When PbVO$_3$Cl (space group Pnma, no. 62) is calculated with MS2, the unit cell dimension a is 10.166 Å, the lattice constant b is 5.262 Å and the lattice constant c is 7.137 Å. Experimentally, it has a = 10.03, b = 5.273, c = 7.173 Å (295 K, powder X-ray diffraction, on the paper's own axes).